First-principles data

Q: What does DFT-PBEsol give for a sheet of Ga6Te3Se2S (remark: doubtful)?
A: The ionisation energy is 4.99 eV.

Task: estimate the DFT (LDA) result for rhombohedral ordered Sc₀.₅Ga₀.₅N(112̄0) in R3̄m, No. 166 (9.3 Å thick).
Answer: ionisation energy 4.30 eV

Task: estimate the HSE06@PBE result for monoclinic Al1 Ga5 P6(010) in Cm, No. 8 (5.8 Å thick).
Answer: ionisation energy 5.96 eV

Q: What does DFT (LDA) give for corundum-type Lu₂S₃(0001) (6.0 Å thick)?
A: The ionisation energy is 4.90 eV.

Q: What does PBE+D3(BJ) give for a sheet of In2TeSe in R3m (1 layer) (remark: doubtful)?
A: The ionisation energy is 5.30 eV.

Q: What does DFT-PBEsol give for a 2D form of ordered AlSe₀.₅S₀.₅?
A: The ionisation energy is 6.06 eV.

Task: estimate the DFT-PBE result for layered LiNbO₂(112̄0) (5.8 Å thick).
Answer: ionisation energy 2.92 eV

Q: What does DFT (LDA) give for the (010) surface of Sc4AlInN6 in C2/m (9.4 Å film)?
A: The ionisation energy is 3.94 eV.

Task: estimate the r2SCAN+rVV10 result for a sheet of Al2TeSe in R3m (2 layers).
Answer: ionisation energy 5.57 eV

Q: What does DFT-PBEsol give for tetragonal In3 P2 Sb1(100) in I4̄m2, No. 119 (4.4 Å thick)?
A: The ionisation energy is 4.77 eV.

Task: estimate the DFT-PBEsol result for tetragonal ZrO₂(100) (5.4 Å thick).
Answer: ionisation energy 4.74 eV

Q: What does HSE06@PBE give for a 2D form of orthorhombic ordered GeS₀.₅Se₀.₅ in Pmc2₁, No. 26 (thickness of 2 layers) (remark: doubtful)?
A: The ionisation energy is 4.89 eV.
In the lab, GeS0.5Se0.5 (alloy, Pnma) shows an ionisation energy of 5.6 eV (XPS).